According to GGA-PBE, the (010) surface plane of orthorhombic MgSiN₂ (slab thickness = 13.0 Å) has an ionisation energy of 5.47 eV.
According to GGA-PBE, the (101) surface plane of LaRu₂Si₂ (space group #139) (slab thickness = 3.9 Å) has a N(E) within ~0.2 eV of EF of 0.699 states/eV per atom.
At the LDA level, the (100) surface plane of GaSb (space group #119) (slab thickness = 5.4 Å) (remark: doubtful: it includes the strain energy of another functional's geometry) shows a surface energy per unit area of 0.38 J m⁻².
According to LDA, the (11-20) surface of CuPt-ordered In2AsSb (space group R3m) (8.8 Å film) has an ionisation energy of 4.90 eV.
At the RPBE level, a neutral Ta vacancy in Ta₂NbSi₆ (space group #21) (relative to the pure elements, supercell of 36 atoms) (remark: doubtful: it includes the strain energy of another functional's geometry) shows a formation enthalpy of 3.19 eV.
At the GGA-PBEsol level, the (100) surface plane of ordered Zr₀.₅Ti₀.₅GeSi (space group #5) (slab thickness = 6.6 Å) shows an E_vac − EF of 4.14 eV.
At the PBE+D3(BJ) level, WSTe (space group #187) shows a lattice parameter a of 3.308 Å and a c-axis lattice parameter of 12.94 Å.
At the rev-vdW-DF2 level, a freestanding sheet of ordered MoS₁.₅Te₀.₅ (space group #8) (1-layer-thick film) (remark: doubtful) shows a CBM depth below vacuum of 4.65 eV.
According to GGA-PBEsol, the (11-20) surface of Co2PtNi2 (space group R3m) (5.1 Å film) has a mean nearest-neighbor separation of 2.366 Å, a film thickness (nucleus to nucleus) of 4.106 Å and a minimum interatomic distance of 2.301 Å.
According to MACE-MPA-0 (machine-learned potential), the (001) surface plane of MoAl₁₂ (space group #204) (slab thickness = 3.8 Å) has a surface energy per unit area of 1.24 J m⁻².
At the HSE level, a neutral Pb vacancy (site 3 of 3) in Pb3ZrTi2O9 (space group P4mm) (30-atom cell) shows a calculated widest band gap in the vicinity of the Fermi level of 2.625 eV, a calculated energy separation between the highest filled and lowest empty states of 0.000 eV and a maximum site-projected spin moment of 0.000 μB.
At the GGA-PBEsol level, a (11-20) film of CdZnTe2 (about 9 Å thick ({110} on the underlying cubic axes)) shows a lattice parameter a of 7.677 Å, a cell length b of 7.727 Å, a mean nearest-neighbor separation of 2.647 Å and a height difference Δz between the highest and lowest atoms of 7.472 Å.
In experiments on FeCo (Pm-3m), the saturation moment per atom is 2.35 μB (CuZn type, 0 K, ordered state). According to r²SCAN, B2 FeCo (space group #221) has a magnetization M of 2.38 Bohr magnetons per atom.
According to GGA-PBE, the (001) surface plane of ordered NiGe₀.₅Si₀.₅ (space group #4) (slab thickness = 14.1 Å) has a mean nearest-neighbor separation of 2.331 Å, a film thickness (nucleus to nucleus) of 13.43 Å and a minimum interatomic distance of 2.212 Å.
According to PET-OMat-S+D3(BJ) (machine-learned potential), SiGe₂N₄ (space group #74) has an E_form of -0.50 eV/atom.
At the GGA-PBEsol level, Al₃PSb₂ (space group #8) shows a lattice parameter a of 7.248 Å, a cell length b of 12.59 Å and a c-axis lattice parameter of 4.188 Å.
According to GGA-PBE, ordered GaSb₀.₂₅As₀.₇₅ (space group #215) has an E_form of -0.28 eV/atom.
According to r²SCAN, the (100) surface plane of ordered Hf₀.₅Ti₀.₅Ge₀.₅Si₁.₅ (space group #5) (slab thickness = 6.4 Å) has an E_vac − EF of 4.15 eV.
At the GGA-PBE level, the (001) surface plane of orthorhombic PdSn (slab thickness = 6.3 Å) shows a N(E) within ~0.2 eV of EF of 0.516 states/eV per atom.
Measurements on Si (Fd-3m) find a surface energy of 1.24 J/m². According to CHGNet 0.3.0 (machine-learned potential), the (001) surface plane of β-tin Si (space group #141) (slab thickness = 4.6 Å) has a surface energy per unit area of 0.51 J m⁻².
At the r²SCAN level, the (100) surface plane of Si₃GeSn₂ (space group #44) (d_slab = 8.2 Å, hydrogen termination) shows an ionisation energy of 4.65 eV.
Experiment gives unstrained CaSi2 (3-layer polytype, R-3m) a = 3.825, c = 15.882 Å (powder X-ray diffraction). According to GGA-PBEsol, 3R-CaSi₂ (at a (0001) biaxial strain of -1.2%) has a lattice parameter a of 3.764 Å and a c-axis lattice parameter of 15.74 Å.
According to r²SCAN, O substituting for N in Ti4C3N (space group Pm-3m) (1 in 4) has a substitutional energy of -2.03 eV.
According to SevenNet-0 (machine-learned potential), PtPdSi₂ (space group #31) has an E_form of -0.62 eV/atom.